GFN1-xTB (tight binding) predicts that the neutral Ti vacancy (V_Ti) in TiS2 in P-3m1, #164 (27-atom cell) (remark: doubtful: it relaxed to a cell whose proportions differ from the given one's by over 8%) has a DOS near EF (about ±0.4 eV) of 0.634 states/eV per atom. HSE06@PBE gives an ultrathin sheet of PbMgO2 in P4mm, #99 (2 layers) (remark: doubtful) an ionization potential of 5.13 eV. PBEsol predicts that the neutral Hf vacancy (V_Hf) (site 1 of 4) in Hf4N3 in R3m, #160 (28-atom cell) has a mean radial displacement of the defect's first coordination shell (positive outward) of 0.092 Å and a maximum host-atom displacement of 0.098 Å. PBEsol predicts that Al2PAs in P-4m2, #115 has an average volume per atom of 21.7 A^3/atom. PBEsol gives Cu2Y(100) surface in Imma, #74 (4.2 Å film) a DOS near EF (about ±0.2 eV) of 0.858 states/eV per atom. PBEsol gives a neutral Al vacancy in Ti2GaAl in Cmmm (under +0.75% of biaxial strain in the (100) plane ({100} on the underlying tetragonal axes), 32-atom cell, from the pure elements) a formation energy E_f of 2.63 eV. PBE predicts that PdPtGe2 in Pmn21, #31 has a DOS near EF (about ±0.4 eV) of 0.299 states/eV per atom. LDA predicts that InTe(10-10) surface in P63/mmc, #194 (3.7 Å film) (remark: doubtful: it includes the strain energy of another functional's geometry) has a surface energy of 0.43 J/m². PBE+D3(BJ) gives a neutral S-on-Ni antisite defect (S_Ni) in NiPS3 in C2/m, #12 (30-atom cell) a M_tot per cell of 2.001 μB and a largest single-site spin moment (m_max) of 1.102 μB. PBE gives Cr2LaBO6 in R32, #155 a lattice constant a of 5.062 Å and a lattice parameter c of 14.45 Å. HSE06@PBE predicts that the (001) surface plane of argutite (GeO2) (7.3 Å film) has an ionization potential of 8.48 eV. PBE predicts that Sc2InGaO6 in R3 has a lattice constant a of 5.336 Å and a lattice parameter c of 14.33 Å. rev-vdW-DF2 predicts that an ultrathin sheet of FeCl2 in R-3m, #166 (3 layers) has an E_vac − EF of 5.69 eV. PBE gives AlFeLuO4 in Cm, #8 a largest single-site spin moment (m_max) of 3.543 μB. TPSS gives the (001) surface plane of carobbiite (KF) (13.5 Å film) (remark: doubtful: it includes the strain energy of another functional's geometry) a surface energy of 0.15 J/m². LDA predicts that Cd2Zn2SnGeO8 in Pmm2 has an alloy formation enthalpy from the Pmma parent compounds CdZnSnO4 and CdZnGeO4 of 8.275 meV per atom. PBE predicts that GaAlWO6 in P-421m has an E_f of -2.26 eV/atom. PET-MAD-S 1.6 (machine-learned potential) predicts that Al2PSb(11-20) surface in R3m, #160 (8.2 Å film) has a surface energy of 0.64 J/m². PBE gives Zn2Hg2S3Se(11-20) surface in P3m1, #156 (4.1 Å film) an average nearest-neighbor distance of 2.361 Å, a slab thickness d between the centres of the outermost atoms of 2.534 Å and a shortest interatomic distance of 2.273 Å. PBE+D3(BJ) predicts that an ultrathin sheet of Sn2HfS5Se in Cm, #8 (2 layers) (remark: doubtful) has an electron affinity of 5.55 eV. PBEsol gives ZnHgSSe(11-20) surface in R3m, #160 (8.1 Å film) a theoretical smallest direct gap of 1.199 eV. LDA gives SnCuO2 in P4mm, #99 an average volume per atom of 13.7 A^3/atom. PBEsol gives an Al-on-Hg substitution (Al_Hg) in HgK2O2 in I4/mmm, #139 (1 in 5) a substitution energy E_sub of -2.17 eV. PBE+D3(BJ) gives CuSbS2(100) surface in Pnma, #62 (6.0 Å film) an electron affinity of 4.65 eV. In the lab, CuSbS2 (Pnma) shows an electron affinity of 3.43 eV (XPS). LDA gives MoWC2S2(010) surface in Cm, #8 (5.6 Å film) a DOS near EF (about ±0.2 eV) of 0.476 states/eV per atom. PBEsol gives a (10-10) slab of GaAl5N6 (about 9 Å thick ({11-20} on the underlying hexagonal axes), with In for the outermost Al) an ionization potential of 5.20 eV. PBEsol predicts that the (010) surface of CoPtNi in Imm2 (8.9 Å film) has a surface energy of 2.65 J/m². GLLB-SC gives TaAlO4 in P2/c, #13 a theoretical bandgap energy of 6.26 eV. PBE predicts that the (0001) surface of Au2Cu in P-3m1 (6.7 Å film) has an E_vac − EF of 4.92 eV. PET-MAD-S 1.6 (machine-learned potential) predicts that alpha-cristobalite-like CO2 in P41212 has an average volume per atom of 7.5 A^3/atom. As measured, CO2 (Pa-3) has a volume of 14.82 Å³/atom (150 K, diffraction). PBEsol+D3(BJ) gives In4Se3S in Pm, #6 a hole effective mass (harmonic mean over directions) of 0.150 m₀. PBE predicts that a Sn-on-In substitution (Sn_In) (next to 2 N) in In4P2NSb in Pmm2, #25 (6.25% Sn) has a DOS near EF (about ±0.4 eV) of 0.185 states/eV per atom.